First-principles data

| Compound | Symmetry | System | expt. | Theory | Remark | Cell volume per atom [A^3/atom] |
|---|---|---|---|---|---|---|
| gamma-CuTi-type TiAg | - | - | TiAg (P4/mmm): volume 17.17 Å³/atom (diffraction) | vdW-DF3-opt2 | - | 16.9 |
| CuAu-type NbIr | - | - | volume 15.67 Å³/atom (diffraction) | r²SCANh | - | 15.7 |
| CaIrO3 | Cmcm | - | volume 11.34 Å³/atom (diffraction) | BEEF-vdW | - | 11.8 |
| L21 Ni2ZrSn | - | - | volume 15.38 Å³/atom (diffraction) | DFT (PBEsol) | - | 15.1 |
| rock-salt rubidium chloride | - | using the r2SCAN-rVV10 relaxed structure | volume 35.60 Å³/atom (diffraction) | AFQMC | in a supercell of 8 atoms, carried to the infinite crystal by the RPA | 34.8 |
| RuIn3 intermetallic | P42/mnm, #136 | - | - | optB86b-vdW | - | 22.5 |
| silver copper sulfide Ag3CuS2 | I41/amd, #141 | - | volume 18.41 Å³/atom (diffraction) | HSE06 hybrid DFT | - | 19.3 |
| ZnWO4 | P2/c | - | volume 11.07 Å³/atom (293 K, diffraction) | rev-vdW-DF2 | - | 11.1 |
| BaMnO3 (barium manganite) | P63mc, #186 | - | BaMnO3 (P63/mmc): volume 13.03 Å³/atom (diffraction) | HSE06+D3 | - | 13.2 |
| potassium copper niobium sulfide K2CuNbS4 | Fddd, #70 | - | volume 26.50 Å³/atom (diffraction) | r2SCAN meta-GGA | - | 26.6 |
| Ir2S3 (iridium(III) sulfide) | Pbcn, #60 | - | - | HSE06+D3 | - | 15.1 |
| CaPtO3 | Cmcm | - | volume 11.40 Å³/atom (diffraction) | PBEsol, at 300 K with vibrations, on the crystal relaxed again in that | - | 11.4 |
| gadolinium aluminate perovskite | - | - | volume 10.38 Å³/atom (295 K, diffraction) | vdW-DF2 | - | 11.1 |
| θ-Fe4Al13 | C2/m, #12 | - | - | MS2 | - | 14.1 |
| InCl3 (indium(III) chloride) | C2/m, #12 | - | - | LAK | - | 27.2 |
| thallium mercury chloride TlHgCl3 | Pnma, #62 | - | - | DFT (PBEsol) | - | 27.2 |
| FeB-type YPt | - | - | - | HSE06 hybrid DFT | - | 22.1 |
| defect chalcopyrite mercury gallium selenide | I-4, #82 | - | - | DFT (PBEsol) | - | 25.3 |
| CuSCN | Pbca | - | volume 16.53 Å³/atom (diffraction) | rev-vdW-DF2 | - | 16.2 |
| Eu3S4 (europium(II,III) sulfide) | I-43d, #220 | - | volume 22.14 Å³/atom (diffraction) | RPBE | - | 23.5 |
| PrNi5 intermetallic | P6/mmm, #191 | - | volume 14.17 Å³/atom (diffraction) | r²SCANh | - | 13.9 |
| UB4 (uranium tetraboride) | P4/mbm, #127 | - | volume 9.97 Å³/atom (diffraction) | rev-vdW-DF2 | - | 9.7 |
| helvite (Be3Mn4Si3O12S) | - | - | volume 12.14 Å³/atom (diffraction) | optB88-vdW | - | 12.3 |
| B2 TiOs | Pm-3m, #221 | - | volume 14.47 Å³/atom (diffraction) | vdW-DF3-opt2 | - | 14.5 |
| Pd3Pb | Pm-3m | - | volume 16.16 Å³/atom (diffraction) | PET-MAD (a learned potential that was trained on r²SCAN), at its own relaxed structure and not DFT's | - | 17.0 |
| alpha-silver gallium oxide | R-3m, #166 | - | AgGaO2 (Pna21): volume 13.59 Å³/atom (293 K, diffraction) | revPBE | - | 12.8 |
| La2O2(SO4) (lanthanum oxysulfate) | C2/c, #15 | - | - | DFT (PBE) | - | 14.1 |
| alpha-dicobalt silicide | - | - | volume 10.89 Å³/atom (diffraction) | LAK | - | 11.1 |
| TiN (titanium nitride) | - | - | volume 9.49 Å³/atom (diffraction) | DFT (PBE) | - | 9.6 |
| cubic Laves phase HoIr2 | - | - | volume 17.51 Å³/atom (diffraction) | BLYP | - | 18.8 |
| orthorhombic lithium thiogallate | - | - | volume 19.90 Å³/atom (diffraction) | SCAN | - | 19.9 |
| marcasite iron ditelluride | - | - | volume 21.44 Å³/atom (diffraction) | r2SCAN meta-GGA | - | 21.2 |